First-principles data

- RbC2N3, (100) film, about 9 Å thick, with As for the outermost N: LDA VBM depth below vacuum 4.80 eV
- rutile SnO2 in P42/mnm, (001) surface, 8.1 Å film: HSE06 VBM depth below vacuum 7.64 eV; vs measured: SnO2 (P42/mnm): ionisation energy 7.9 eV
- tetragonal germanium dioxide, (100) slab, t_film = 11.1 Å: PBEsol VBM depth below vacuum 8.33 eV
- rhombohedral lithium niobate in R3c, rhombohedral, (11-20) slab, t_film = 7.8 Å: r²SCAN VBM depth below vacuum 7.50 eV
- α-lithium metaborate, (010) slab, t_film = 4.4 Å: HSE06@PBE (remark: doubtful: the cell's symmetry or starting geometry may have kept it from a lower structure) VBM depth below vacuum 8.74 eV
- monoclinic SiGe2N4 in P21/m, monoclinic, (010) slab, t_film = 6.0 Å: HSE06@PBE VBM depth below vacuum 7.00 eV
- sphalerite zinc selenide, (110) slab, t_film = 6.0 Å: r²SCAN VBM depth below vacuum 5.94 eV; vs measured: ionisation energy 6.82 eV ((110) face)
- trigonal Al2NP in P3m1, trigonal, (11-20) slab, t_film = 6.9 Å: r²SCAN VBM depth below vacuum 5.49 eV
- SnBiSbS4, neutral Bi on the Sb site in a sheet, 28-site supercell: LAK (remark: doubtful) VBM depth below vacuum 6.01 eV
- rhombohedral Zn2SeTe in R3m, rhombohedral, (11-20) slab, t_film = 4.1 Å: HSE06 VBM depth below vacuum 6.16 eV
- ZnSnAsSb in R3m, (11-20) surface, 10.6 Å film: r²SCAN VBM depth below vacuum 5.01 eV
- orthorhombic barium iodide in Pnma, orthorhombic, (001) slab, t_film = 5.4 Å: PBE VBM depth below vacuum 6.72 eV
- α-quartz-type carbon dioxide, (0001) slab, t_film = 4.6 Å: PBE VBM depth below vacuum 9.24 eV
- Al2GaB3N3P3 in P31m, (10-10) surface, 14.3 Å film: PW91 VBM depth below vacuum 4.95 eV
- lead chloride (PbCl2), 2D sheet: LAK VBM depth below vacuum 7.64 eV
- 2H-gallium antimonide, (10-10) slab, t_film = 14.9 Å: PBEsol+D3(BJ) VBM depth below vacuum 4.34 eV; vs measured: GaSb (F-43m): ionisation energy 4.76 eV
- trigonal GaAlPAs in P3m1, trigonal, (11-20) slab, t_film = 9.8 Å: HSE06@PBE VBM depth below vacuum 5.68 eV
- cuprite (cuprous oxide), (111) slab, t_film = 9.8 Å: PBEsol+D3(BJ) VBM depth below vacuum 4.87 eV; vs measured: ionisation energy 5.78 eV ((111) face, 90 K, 6 eV laser photoemission)
- ThTi2O6 in C2/m, (010) surface, 5.7 Å film: r²SCAN VBM depth below vacuum 6.26 eV
- tetragonal YPbPS in P4/mmm, tetragonal, (110) slab, t_film = 8.7 Å: rev-vdW-DF2 VBM depth below vacuum 3.41 eV
- ScSbSeTe2, 2D sheet: PBE VBM depth below vacuum 5.22 eV
- trigonal MgBe2As2 in P-3m1, trigonal, (11-20) slab, t_film = 11.3 Å: LDA VBM depth below vacuum 4.78 eV
- ScIn3Te4 in I-42m, (100) surface, 12.4 Å film: PBEsol VBM depth below vacuum 4.98 eV
- orthorhombic SiGe in Pmma, orthorhombic, (100) slab, H-passivated thin film, t = 7.9 Å: HSE06@PBE VBM depth below vacuum 4.96 eV